Computed values

- Al<sub>2</sub>InN<sub>3</sub> in #164: r²SCAN0 computed smallest valence-to-conduction band gap at the same k-point 5.427 eV
- CdPbSe<sub>2</sub> in #115: GLLB-SC electron effective mass m* 0.33 m₀
- stishovite (SiO<sub>2</sub>) in #136: PET-MAD-S 1.6 (machine-learned potential) average volume per atom 7.8 Å³/atom; vs lab value: volume 7.75 Å³/atom (diffraction)
- defect chalcopyrite HgAl<sub>2</sub>S<sub>4</sub>: PBEsol+D3(BJ) average volume per atom 21.0 Å³/atom; vs lab value: volume 22.07 Å³/atom (diffraction)
- CuAl<sub>3</sub> in #65: PET-OMAD-S (machine-learned potential) compression modulus 91 GPa
- rhombohedral GeTe, -2% biaxial strain in the (0001) plane: PBE strain energy E<sub>s</sub> 6.341 meV atom⁻¹, direction-averaged in-plane stress σ<sub>ip</sub> (positive for tension) -1.827 GPa
- GaBPSb in #156, -3% uniaxial strain along [0001]: PBE computed band gap E<sub>g</sub> 0.55 eV
- MgAgSn in #216: PBEsol (remark: without LO-TO splitting) ω<sub>max</sub>(Γ) 198 cm-1
- GaAl<sub>3</sub>As<sub>4</sub> in #156: PBEsol computed smallest valence-to-conduction band gap at the same k-point 1.050 eV; vs lab value: Ga0.25Al0.75As (alloy, F-43m): smallest direct gap 2.42 eV (300 K, Schottky barrier photoresponse)
- B2 RuTi in Pm-3m: r2SCAN average volume per atom 14.5 Å³/atom; vs lab value: volume 14.42 Å³/atom (diffraction)
- TaTiC in #156: PET-OMat-S (machine-learned potential) (remark: without LO-TO splitting) ω<sub>max</sub>(Γ) 616 cm-1
- Ti<sub>2</sub>AlB<sub>6</sub> in #166: PET-OMAD-S (machine-learned potential) arithmetic mean of the Voigt and Reuss shear moduli 204.7 GPa, modulus of elasticity (Hill average) 472.8 GPa, highest Γ-point phonon frequency of the simulation cell 944.6 cm-1, mixing energy relative to TiB<sub>2</sub> and AlB<sub>2</sub> in the P6/mmm structure 11.80 meV atom⁻¹, isotropic Poisson ratio (VRH) 0.155, longitudinal wave velocity of the polycrystalline aggregate 11.03 km/s
- LiTlGe in F-43m: LDA (remark: without LO-TO splitting) ω<sub>max</sub>(Γ) 229 cm-1
- SrHgO<sub>2</sub> in #166, -1.5% biaxial strain in the (0001) plane: PBEsol average volume per atom 19.4 Å³/atom; vs lab value: unstrained SrHgO2 (P3221): volume 20.14 Å³/atom (diffraction)
- Pb<sub>2</sub>CdS<sub>3</sub> in #164: PBEsol (remark: doubtful) average high-frequency dielectric constant 14.38, direction-averaged n(0) 3.792
- InYAl2N4 in I-4: mBJ electron effective mass m* 0.32 m₀
- MgZnO<sub>2</sub> in #187, +2% biaxial strain in the (0001) plane: rigid-ion Morse (force field) average volume per atom 11.3 Å³/atom
- hexagonal La<sub>2</sub>O<sub>3</sub> in #164: HSE06@PBE computed smallest valence-to-conduction band gap at the same k-point 5.780 eV; vs lab value: La2O3 (C-form, Ia-3): optical gap 5.6 eV (film, onset of strong absorption, UV absorption edge)
- zinc-blende GaAs in F-43m, -1% uniaxial strain along [110]: PBEsol compression modulus 72 GPa; vs lab value: unstrained GaAs (cubic, F-43m): bulk modulus 75 GPa
- KAuF<sub>6</sub> in #166: GW (G0W0 from PBE) computed smallest valence-to-conduction band gap at the same k-point 5.908 eV
- LaCu<sub>2</sub> in #191, at 2.5 GPa: PBEsol lattice parameter a 4.248 Å, c-axis lattice parameter 3.674 Å, ρ<sub>calc</sub> 7.694 g/cm3, average nearest-neighbour interatomic distance 2.656 Å, shortest Cu nearest-neighbour distance 2.453 Å, maximum first-shell bond length around copper 2.453 Å; vs lab value: LaCu2 (P6/mmm) at ambient pressure: a = 4.346, c = 3.807 Å (diffraction)
- Sc<sub>3</sub>AlN<sub>4</sub> in #139, -0.5% biaxial strain in the (001) plane: PBEsol C33 424.2 GPa, C44 181.5 GPa, strain energy E<sub>s</sub> 0.832 meV atom⁻¹, direction-averaged in-plane stress σ<sub>ip</sub> (positive for tension) -2.313 GPa, isotropic Poisson ratio (VRH) 0.200, longitudinal wave velocity of the polycrystalline aggregate 10.22 km/s
- CrB-type NiB: PET-OMAD-S (machine-learned potential) average volume per atom 7.9 Å³/atom; vs lab value: volume 8.02 Å³/atom (diffraction)
- TiAg in #129, on the lattice of TiCd: r2SCAN computed band gap E<sub>g</sub> 0.00 eV
- NiAgCu<sub>2</sub> in #123: PBEsol (remark: doubtful) avg. Fermi velocity v<sub>F</sub> 4.438 10⁵ m/s
- cubic BN, +3% biaxial strain in the (001) plane, other dimensions held: PBE computed band gap E<sub>g</sub> 3.91 eV; vs lab value: unstrained BN (zincblende, F-43m): band gap 6.4 eV (300 K, indirect)
- rock-salt TiN in Fm-3m: PBEsol density of electronic states g(E) within roughly 0.2 eV on either side of the Fermi level 0.404 states/eV per atom, avg. Fermi velocity v<sub>F</sub> 7.307 10⁵ m/s, unscreened plasma energy averaged over polarisation directions 7.930 eV, bulk resistivity × MFP, directional mean 5.927 10⁻¹⁶ Ω m²; vs lab value: plasma energy 7 eV
- BaRh2 in Fd-3m: LDA (remark: doubtful) net magnetization 0.00 μ_B/atom
- Ru3Al in Fm-3m: PBEsol average volume per atom 13.6 Å³/atom
- B1 ScAs, +2% biaxial strain in the (001) plane: PBE density of electronic states g(E) within roughly 0.2 eV on either side of the Fermi level 0.136 states/eV per atom, strain energy E<sub>s</sub> 10.10 meV atom⁻¹, direction-averaged in-plane stress σ<sub>ip</sub> (positive for tension) 3.791 GPa
- cubic K<sub>2</sub>SiF<sub>6</sub>: PBEsol lattice parameter a 8.072 Å, ρ<sub>calc</sub> 2.782 g/cm3, average nearest-neighbour interatomic distance 1.964 Å, shortest K nearest-neighbour distance 2.871 Å, maximum first-shell bond length around potassium 2.871 Å; vs lab value: a = 8.142 Å (diffraction), density 2.665 g/cm³ (hieratite, synthetic)
- NiAs-type SnCu in #194: PBEsol compression modulus 92 GPa